DFT results

When B2 CoGa [Pm-3m] (+2.4% uniaxial strain along [001]) is calculated with HISS, the calculated electronic band gap is 0.00 eV.
We ran LDA on spinel magnesium scandium sulfide (uniaxial [001] strain of -1.5%) and found that its calculated electronic band gap is 1.34 eV. In experiments on unstrained MgSc2S4 (Fd-3m), the band gap is 3.0 eV (powder, 300 K, optical).
We ran M11 on germanium tetrachloride [I4̄2m] (external pressure of 6 GPa) and found that its calculated electronic band gap is 10.31 eV.
We ran HSE06 on beta-lead dioxide ([001]–[110] shear strain: +1.5%) and found that its calculated electronic band gap is 0.00 eV. In the lab, unstrained PbO2 (β, P42/mnm) shows an optical gap of 1.7 eV.
When Au6 Cs1 Fr1 Se4 [C2/m] (biaxial ε∥ = +2.4%, (010) plane) is calculated with r²SCAN (remark: doubtful: it relaxed to a cell whose proportions differ from the given one's by over 8%), the calculated electronic band gap is 2.24 eV.
When Co10 Ta5 V1 [Immm] is calculated with PBEsol+DMFT, the calculated electronic band gap is 0.00 eV.
We ran r²SCAN+D3(BJ) on ZrSe2 [R-3m] (on the lattice of ZrS2) and found that its calculated electronic band gap is 0.00 eV. In the lab, unstrained ZrSe2 (P-3m1) shows a band gap of 1.12 eV (single crystal, optical absorption).
When Ca5Au4Ga [P4/mmm] is calculated with rSCAN, the calculated electronic band gap is 0.00 eV.
We ran PBEsol on Cu4 Fe1 Ni3 [I4/mmm] (external pressure of 15 GPa) and found that its calculated electronic band gap is 0.00 eV.
When cadmium aluminate [Imma] (biaxial ε∥ = +4.5%, (001) plane) is calculated with DSH, the calculated electronic band gap is 4.85 eV.
We ran HSE06+D3 on H3Se2 [P1] (at 1 GPa) and found that its calculated electronic band gap is 3.51 eV.
We ran HSE06 on Co8 Ni1 Pd2 [C2/m] and found that its calculated electronic band gap is 0.00 eV.
When Al1 As2 In2 P1 [P3m1] (external pressure of 6 GPa) is calculated with HSE06, the calculated electronic band gap is 1.64 eV.
When Mo1 Nb2 Se10 W1 [P4̄m2] is calculated with PBEsol, the calculated electronic band gap is 0.00 eV.
We ran B3LYP on ordered Si₀.₅Sn₀.₅ [P3m1] and found that its calculated electronic band gap is 1.33 eV.
We ran LDA (VWN) on La3 Ru1 Sn1 [Pm3̄m] (external pressure of 1 GPa) and found that its calculated electronic band gap is 0.00 eV.
We ran r²SCAN-L on germanium diselenide [R3̄m] and found that its calculated electronic band gap is 0.00 eV. Measurements on GeSe2 (amorphous) find an optical gap of 2.2 eV (optical absorption).
When FeCo2Pb [Fm-3m] is calculated with HSE06, the calculated electronic band gap is 0.00 eV.
When C3 Ge3 Si8 Sn2 [Pm] (external pressure of 3 GPa) is calculated with r²SCAN, the calculated electronic band gap is 0.00 eV.
When K2Cu2STe [Amm2] (on the lattice of Rb2Cu2STe) is calculated with PBE0, the calculated electronic band gap is 3.14 eV.
We ran LDA on Ca1 Cu4 Mg4 Sc1 [P1̄] and found that its calculated electronic band gap is 0.00 eV.
We ran MS2 on InGa3AsSb3 [Amm2] (remark: doubtful: the gap is so narrow that the bands may be crossed or inverted) and found that its calculated electronic band gap is 0.07 eV.
We ran HISS on C₁₀H₁₀Br₄ [P2₁/c] (external pressure of 2 GPa) and found that its calculated electronic band gap is 4.06 eV.
We ran DD-r²SCANH on Al6 B1 Ga1 N8 [P3m1] (using the InAl₆BN₈ cell parameters) and found that its calculated electronic band gap is 5.42 eV.
When O4 Rb3 Tc1 [I4̄2m] is calculated with RS-DDH, the calculated electronic band gap is 3.38 eV.
We ran BLYP on Ca2Ir3As4 [P4mm] and found that its calculated electronic band gap is 0.00 eV.
We ran DD-RSH-CAM on BeCdSe2 [I-42d] and found that its calculated electronic band gap is 3.11 eV.
We ran DD-r²SCANH on Na2PdF3Cl [Amm2] and found that its calculated electronic band gap is 4.03 eV.
We ran r²SCAN+D3(BJ) on 2H-tantalum diselenide [P6₃/mmc] (uniaxial [11̄00] strain of -1.2%) and found that its calculated electronic band gap is 0.00 eV. Measurements on unstrained TaSe2 (P63/mmc) find a band gap of 0 eV (a metal, no gap).
We ran HSE06 on Mo1 Se1 Te3 W1 [P6̄m2] and found that its calculated electronic band gap is 0.68 eV.
We ran GFN1-xTB (tight binding) on Mo1 Nb1 S4 [Amm2] (remark: doubtful: it relaxed to a cell whose proportions differ from the given one's by over 8%) and found that its calculated electronic band gap is 0.00 eV.
When Sn1 Sr3 Te4 [Pmm2] (uniaxial [001] strain of -1%) is calculated with PBEsol, the calculated electronic band gap is 0.82 eV.